Formula; Space group; System; Method; Result; measured
ScAlTiO5; Pnnm; -; r2SCAN; E_f -3.44 eV/atom; -
La2NbO5; P4mm; -; r2SCAN; "largest local moment 0.18 μB; saturation magnetization 0.00 T; abs(P(E_F)) 0.00 %; magnetic energy difference ΔE = E_other − E_FM (lowest-energy other order) -20 meV per magnetic atom"; -
LaSc2NbS6; P21/c; -; r2SCAN+rVV10; "theoretical density 4.02 g/cm³; energy above the lowest-energy combination of other phases 69 meV per atom; cohesion energy 5.84 eV/atom"; -
Al2W3N6; Cm; -; AFQMC on the volume (with the RPA's size correction); "AFQMC equilibrium volume 9.74 A^3/atom; AFQMC volume correction -0.2 %; auxiliary-field QMC bulk modulus B 309 GPa"; -
Na5Cd4ReO10; C2/m; -; r2SCAN+rVV10; B_0 86 GPa; -
SnTeO4; P21/c; -; the learned potential PET-MAD, at its own relaxed structure and not DFT's; "V_0 (MLIP-relaxed structure) 15.46 A^3/atom; formation energy from a machine learning potential at its own optimized geometries -1.332 eV/atom; ΔE_MLIP vs. competing phases (all phases MLIP-relaxed) 115 meV per atom"; -
Li4Mn(O2)3; R3c; -; PBE0; atomic volume 9.6 A^3/atom; -
vanadium(III) nitride; P-43m; nonmagnetic calculation; r2SCAN; atomic volume 8.6 A^3/atom; VN (Fm-3m): volume = 8.77 Å³/atom (diffraction)